Simulation summary

Crystal & Symmetry & System & Functional & Remark & ω$_{max}$(Γ) [cm-1] & measured \\
\hline
Ga3AlAs3Sb & R3m & +2.4% shear strain between [0001] and [1-100] & GAM & without LO-TO splitting & 313 & - \\
Y$_2$Ag$_2$Te & P$\bar{6}$m2 & - & DFT-PBEsol & without LO-TO splitting & 214 & - \\
cubic perovskite CsMgCl3 & Pm-3m & at 1 GPa & DFT-r2SCAN & without LO-TO splitting & 252 & - \\
MgGeSe3 & R-3 & - & MACE-MPA-0 (machine-learned potential) & without LO-TO splitting & 230 & - \\
Li$_2$HgGeS$_2$Se$_2$ & C2 & - & DFT-PBEsol & without LO-TO splitting & 398 & - \\
SrWO$_4$ & P2/c & - & PET-OMAD-S (machine-learned potential) & without LO-TO splitting & 881 & SrWO4 (I41/a): highest zone-centre phonon 921 cm⁻¹ (room-temperature Raman scattering) \\
Ba$_2$IrZnN & P4/mmm & +1% uniaxial strain along [110] & DFT-PBEsol & without LO-TO splitting & 823 & - \\
In$_2$B$_4$As$_3$N$_3$ & P3m1 & - & PET-OMAD-S (machine-learned potential) & without LO-TO splitting & 1023 & - \\